Y2Au3Si in Pmm2, No. 25, +1.5% isotropic strain within the (100) plane / r2SCAN / longest Au–X distance (X = first-shell neighbor) 3.536 Å / strain perpendicular to the (100) plane -1.453 %
In4GaP3As2 in Imm2, +1% biaxial strain in the (001) plane / PET-OMat-S (machine-learned potential) / cell volume per atom 26.6 Å3/atom
ordered SnS0.2SeTe0.8 in P3m1, No. 156 / rev-vdW-DF2 / cell volume per atom 28.0 Å3/atom
ScTlSe2O8 in P-3m1, No. 164 / BLYP (remark: doubtful) / hole eff. mass (directional harmonic avg.) 2.342 mₑ
In2Si2O7 in Fd-3m, No. 227, +5.4% [001]/[110] shear strain / HSE06 / avg. NN distance r_NN 1.845 Å / shortest In nearest-neighbour distance 2.024 Å / longest In–X distance (X = first-shell neighbor) 2.052 Å
NbMoWReSe8 in Pmm2 / rVV10 / cell volume per atom 21.4 Å3/atom
La4NiO8 in Cmmm, No. 65 / r2SCAN (remark: doubtful) / hole eff. mass (directional harmonic avg.) 3.111 mₑ
Mn14CrCo in P4/mmm, No. 123, at 12 GPa / PBEsol / cell volume per atom 10.0 Å3/atom
SrAuAs in P-6m2, No. 187, +0.8% isotropic strain within the (0001) plane / PBEsol / N(E) within ~0.2 eV of E_F 0.124 states/eV per atom / strain energy per atom 1.709 meV per atom / average in-plane stress (tensile positive) 1.514 GPa
C18H10Cl2O2Te2 in P21/c / r2SCAN+D3(BJ) / heat of formation -0.10 eV per atom
Ni2Ge in P-62m, No. 189, +2% (0001) biaxial strain, out-of-plane dimension fixed / r2SCAN / N(E) within ~0.2 eV of E_F 0.383 states/eV per atom / strain energy per atom 12.52 meV per atom / average in-plane stress (tensile positive) 8.291 GPa
Ba4YAsO8 in Cmmm, No. 65 / r2SCAN / CBM effective mass 0.55 mₑ
Sr4SbAsBr2 in P21/m / PBEsol / cell volume per atom 33.9 Å3/atom
Fe2Au5Si in Pbam, No. 55 / MS0 (remark: not the ground state; doubtful: it includes the strain energy of another functional's geometry) / heat of formation 0.01 eV per atom
rutile SnO2, -1.5% isotropic strain within the (100) plane / r2SCAN / hole eff. mass (directional harmonic avg.) 1.510 mₑ / strain energy per atom 4.937 meV per atom / average in-plane stress (tensile positive) -4.292 GPa
CuBS2 in P2_1, No. 4, uniaxially strained by -0.75% along [001] / HSE06 / theoretical band gap 2.18 eV [experimental value: CuBS2 (I-42d): optical gap = 3.61 eV (at an unstated temperature, by diffuse reflectance, on a powder)]
HfTiCu in P4/nmm, No. 129, -0.75% isotropic strain within the (110) plane / OFR2 / N(E) within ~0.2 eV of E_F 0.559 states/eV per atom
Pd3Ni3Ag2AuGa6 in R3, No. 146 / PET-OMat-S (machine-learned potential) / heat of formation -0.30 eV per atom
CaNiO2 in P4/mmm / r2SCAN-L / cell volume per atom 11.4 Å3/atom
Ru3MoN2 in P3m1, No. 156 / HSE06 / frequency of the lowest Γ-point optical mode (negative values denote imaginary frequencies) -95.34 1/cm
Hf2VPt in P4/mmm, No. 123 / r2SCAN / ρ 14.16 g cm⁻³ / avg. NN distance r_NN 2.833 Å / lattice constant a 3.291 Å / lattice parameter c 6.529 Å / average V-site bond length (8 nearest neighbors) 2.824 Å
NiVO4 in P2/c, No. 13, at 3 GPa / r2SCAN / longest O–X distance (X = first-shell neighbor) 2.006 Å / ΔV/V -1.391 %
Ba2TiGeO6 in P4/mmm / LDA / cell volume per atom 12.0 Å3/atom
ordered SnSe0.5Te0.5 in Pmn2_1, No. 31 / rev-vdW-DF2 / cell volume per atom 29.8 Å3/atom